Compound, Space group, Case, Theory, Remark, Result, lab value
MnPSiO, "Pmc21, no. 26", -, DFT-HSE06, -, largest spin moment on one atom 3.988 μB, -
TbMnSb2, "P4/nmm, no. 129", +1.2% equibiaxial strain in (001), DFT-r2SCAN, -, volume 25 Å³ per atom, -
MgMnCoPt, "P-42m, no. 111", -1% equibiaxial strain in (100), DFT-r2SCAN, -, volume 14 Å³ per atom, -
Au2CuIn4, "R-3m, no. 166", -, PET-OMat-S (machine-learned potential), -, bulk modulus 64 GPa, -
MgBeZn2S4, I-42m, -, DFT-PBEsol, -, volume 19 Å³ per atom, -
COTe, "R3m, no. 160", pressure: 2 GPa, HSE06+D3, -, lowest optical phonon at the zone centre (negative if imaginary) 101.0 cm⁻¹, -
SrGe2P2, R-3m, -1.5% uniaxial strain along [0001], rev-vdW-DF2, -, "density of states within about 0.2 eV of the Fermi level 0.048 states/eV per atom; energy relative to the unstrained cell 1.061 meV/atom; uniaxial stress, positive in tension -0.960 GPa", -
CsSn2Br5, I4/mcm, -3% uniaxial strain along [110], DFT-r2SCAN, -, lattice constant a 8.444 Å; lattice constant c 15.85 Å; density 4.526 g/cm³; mean distance to the nearest neighbour 2.900 Å; shortest distance from Br to its first shell of neighbours 2.733 Å; longest distance from Br to its first shell of neighbours 3.142 Å, "unstrained CsSn2Br5 (I4/mcm): a = 8.504, c = 15.299 Å (powder, 295 K, synchrotron XRD)"
NiFe, Pm-3m, -, DFT-PBEsol, -, formation energy 0.1 eV per atom, -
sodium phosphide (Na3P), "Pm-3m, no. 221", -, optB88-vdW, -, hole mass (harmonic mean over directions) 1.399 m_e, -
Ti2CrMo, "P4/mmm, no. 123", -, DFT-HSE06, -, density of states within about 0.2 eV of the Fermi level 0.590 states/eV per atom; spin polarisation near the Fermi level -17.73 %; largest spin moment on one atom 3.283 μB, -
GeH3Cl, Cmc21, -, HSE06+D3, -, electron effective mass 0.57 electron masses, -
Ca2PtAu, "Amm2, no. 38", [100] axis strained uniaxially by +2.4%, DFT-r2SCAN, -, lowest optical phonon at the zone centre (negative if imaginary) 67.04 cm⁻¹, -
CoAgInSb, "Pmn21, no. 31", at the lattice parameters of CoNiInSb, PBEsol+DMFT, -, largest lasting moment of a d shell in the paramagnet 0.140 μB; largest instantaneous moment of a d shell 1.313 μB; mass enhancement of the quasiparticles 1.270, -
Cs2Rb2KCuSb2, R-3m, -, r²SCAN+D4, -, calculated band gap 1.2 eV, -
Ta4Hf5, "P-3m1, no. 164", -, DFT-PBEsol, -, lowest optical phonon at the zone centre (negative if imaginary) 32.23 cm⁻¹, -
TaNb, P4/mmm, -, DFT-r2SCAN, -, volume 18 Å³ per atom, -
ZrHf2Al4, I4/mmm, -, DFT-PBEsol, -, volume 19 Å³ per atom, -
Co3Ni7, Amm2, "+2% uniaxial strain along [100], other dimensions held", DFT-r2SCAN, -, magnetic moment 1.1 μB per atom, -
Nb2ReTe6, "C2/m, no. 12", -, MACE-MPA-0 (machine-learned potential), doubtful: it includes the strain energy of another functional's geometry, formation energy -0.3 eV per atom, -
Na8AgAuBr6, Immm, -, DFT-PBEsol, -, calculated band gap 1.5 eV, -
TiWS3Se, "R3m, no. 160", -, GFN1-xTB (tight binding), doubtful: it relaxed to a cell whose proportions differ from the given one's by over 8%, lowest optical phonon at the zone centre (negative if imaginary) 19.97 cm⁻¹, -
Zr3SiP, Cmcm, -, PET-MAD-S 1.6 (machine-learned potential), doubtful: it relaxed to a cell whose proportions differ from the given one's by over 8%, volume 20 Å³ per atom, -
NbMoRuIr, "F-43m, no. 216", -, WC, -, calculated band gap 0.0 eV, -
Sc4Co3, R-3m, on the lattice of Sc4Ir3, SOGGA11, -, calculated band gap 0.0 eV, -
Sc2Si4O11, "P-1, no. 2", pressure: 3 GPa, rev-vdW-DF2, -, volume 14 Å³ per atom, -
CaCd, "Pnma, no. 62", -, TPSS, -, density of states within about 0.2 eV of the Fermi level 0.827 states/eV per atom, -
lead metastannate (PbSnO3), "R-3, no. 148", at the lattice parameters of CaSnO3, DFT-HSE06, -, calculated band gap 2.9 eV, "unstrained PbSnO3 (Fd-3m): band gap 2.8 eV (powder, UV-vis diffuse reflectance)"
ordered Cs1.5Na1.5Sb, "P3m1, no. 156", -, PBEsol+D3(BJ), doubtful: it includes the strain energy of another functional's geometry, formation energy -0.5 eV per atom, -
La3FeAl2O9, Cmmm, -, PET-OMat-S (machine-learned potential), -, shear modulus (Hill average) 114.0 GPa; Young's modulus (Hill average) 277.3 GPa; Poisson's ratio (Hill average) 0.216; longitudinal speed of sound in a polycrystal 6.893 km/s; transverse speed of sound in a polycrystal 4.146 km/s; elastic Debye temperature 610.2 K, -
Al5N2PAs2, "R3m, no. 160", ordered R3m structure with 20% unlike-atom pairs, DFT-r2SCAN, -, lattice constant a 3.614 Å; lattice constant c 44.99 Å; density 3.365 g/cm³; mean distance to the nearest neighbour 2.129 Å, -
dicobalt carbide (Co2C), "Pbcn, no. 60", at the lattice parameters of Co2N, DFT-HSE06, -, density of states within about 0.4 eV of the Fermi level 0.655 states/eV per atom, -